At the GGA-PBEsol level, hexagonal LaPd2Si3 (space group P6/mmm, no. 191) shows a shear modulus (Hill average) of 37.90 GPa, a Young's modulus (Hill average) of 103.8 GPa, an elastic constant C11 of 171.2 GPa, an elastic constant C12 of 120.9 GPa, an elastic constant C13 of 91.58 GPa and an elastic constant C33 of 251.1 GPa. According to GGA-PBEsol, tetragonal TlAlAs2 (space group P4/mmm, no. 123) (4.5 GPa) has a mean Fermi velocity of 9.545 10⁵ m/s. At the GFN1-xTB (tight binding) level, rutile TiO2 (space group P42/mnm) (+1% uniaxial strain along [001]) shows a volume of 9.3 Å³/atom. Experimentally, unstrained TiO2 (P42/mnm) has a volume of 10.39 Å³/atom (diffraction). At the PBE+U level, tetragonal Cs2NiF4 (space group I4/mmm, no. 139) shows a largest spin moment on one atom of 1.830 μB. At the GGA-PBEsol level, monoclinic Rb4NCl (space group C2/m, no. 12) shows a shortest distance from N to its first shell of neighbours of 2.764 Å and a longest distance from N to its first shell of neighbours of 2.907 Å. According to r²SCAN, orthorhombic HInO2 (space group Pnnm, no. 58) (lattice fixed to that of HGaO2) has a mean distance to the nearest neighbour of 1.368 Å and a mean distance from the In site to its 6 nearest neighbours of 2.031 Å. According to DFT-LDA, monoclinic Mg2HgS2Se (space group Cm, no. 8) has a density of 4.571 g/cm³, a mean distance to the nearest neighbour of 2.453 Å, a lattice constant a of 13.46 Å, a lattice constant b of 4.095 Å, a lattice constant c of 5.708 Å and a β of the conventional cell of 115.1 °. According to r2SCAN+SOC, orthorhombic ordered PtGe0.5Si0.5 (space group Pmn2_1, no. 31) (+1% isotropic strain within the (010) plane) has a density of states at the Fermi level of 0.222 states/eV per atom. At the r²SCAN level, fcc Pt shows a bulk modulus of 266 GPa. When it is measured, the bulk modulus is 279 GPa. At the GGA-PBE level, tetragonal ordered SrHf0.5Zr0.5O3 (space group P4/mbm, no. 127) (+2.4% isotropic strain within the (001) plane) shows a volume of 14.6 Å³/atom. At the rSCAN level, double perovskite Sr2GaTaO6 (space group Fm-3m, no. 225) (remark: doubtful) shows a hole mass (harmonic mean over directions) of 1.220 m_e. According to r²SCAN, cubic HfCr3N4 (space group Pm-3m, no. 221) (remark: not the ground state) has a net magnetic moment of 1.10 μB/atom. According to GGA-PBE, Pt5HgP (space group P4/mmm) has a density of states within about 0.2 eV of the Fermi level of 0.452 states/eV per atom. At the PBE+D3(BJ) level, dolomite-type MgCdC2O6 (space group R-3) shows a computed band gap of 3.51 eV. At the MACE-MPA-0+D3(BJ) (machine-learned potential) level, rhombohedral AgLiCl2 (space group R-3m, no. 166) (uniaxial strain ∥ [0001]: +1%) shows a volume of 18.6 Å³/atom. At the GFN1-xTB (tight binding) level, orthorhombic Ge5Sn (space group Imm2, no. 44) shows a volume of 25.4 Å³/atom. According to DFT-LDA, tetragonal InLiO (space group P4/mmm, no. 123) (+1.5% isotropic strain within the (001) plane) (remark: without LO-TO splitting) has a highest zone-center phonon frequency of 380 cm-1. According to GGA-PBEsol, orthorhombic MgSiN2 (lattice fixed to that of MnSiN2) has a hole mass (harmonic mean over directions) of 1.488 m_e. At the WC level, hexagonal Na3Sb ((0001) in-plane biaxial strain of +1.5%, no out-of-plane cell relaxation) shows a lowest optical phonon at the zone centre (negative if imaginary) of 47.26 cm⁻¹. At the r2SCAN+SOC level, wurtzite MgTe (space group P63mc) (+3% biaxial strain in the (10-10) plane, other dimensions held) shows a hole mass (harmonic mean over directions) of 0.482 m_e. According to DFT-LDA, monoclinic Y4AsO4Cl (space group P2/m, no. 10) (uniaxial strain ∥ [010]: +0.5%) has a mean electron effective mass of 0.64 m_e. At the AM05 level, orthorhombic Cs2PbO3 (space group Cmcm, no. 63) shows a computed smallest direct gap of 1.555 eV. According to GW (G0W0 from LDA), cubic BN (+2% isotropic strain within the (001) plane) has a computed smallest direct gap of 10.47 eV. Experimentally, BN (hexagonal (h-BN), P63/mmc) has a smallest direct gap of 6.45 eV (film, doped, 300 K, photocurrent excitation spectroscopy). According to GGA-PBE, CuTi (space group Cmcm) has a computed band gap of 0.00 eV. At the PW91 level, NiAs-type NiTe (space group P63/mmc) (-0.5% biaxial strain in the (0001) plane) (remark: without LO-TO splitting) shows a highest zone-center phonon frequency of 219 cm-1. According to GGA-PBEsol, CoTiF6 (space group Fm-3m) (remark: not the ground state; doubtful: the run may have ended in a false, metastable or unconverged electronic or spin state) has a density of states within about 0.2 eV of the Fermi level of 0.805 states/eV per atom. According to GGA-PBE, tetragonal NaBiSn2O6 (space group P4mm, no. 99) (remark: without LO-TO splitting) has a highest zone-center phonon frequency of 723 cm-1. According to GGA-PBEsol, hexagonal Sc6NiTe2 (space group P-62m, no. 189) has a lattice constant a of 7.686 Å, a lattice constant c of 3.683 Å, a density of 5.143 g/cm³ and a mean distance to the nearest neighbour of 2.819 Å. When it is measured, a = 7.741 Å (polycrystal, 295 K, powder X-ray diffraction). At the GGA-PBE level, rhombohedral ordered Sc0.6In0.4N (space group R-3m, no. 166) (-0.75% isotropic strain within the (0001) plane) shows a volume of 12.0 Å³/atom. At the AM05 level, CoPtGeSi (space group P21) shows a density of states within about 0.2 eV of the Fermi level of 0.529 states/eV per atom. According to HSE, cubic Sr2NiWO6 has a largest spin moment on one atom of 1.724 μB. When Sr2NiWO6 (tetragonal B-site ordered double perovskite, I4/m) is measured, the ordered moment is 1.9 μB (for Ni, 1.5 K, neutron powder diffraction). At the DFT-LDA level, monoclinic ordered Al0.25In0.5Ga0.25N (space group Cm, no. 8) (remark: doubtful: it includes the strain energy of another functional's geometry) shows a formation energy of -0.62 eV/atom.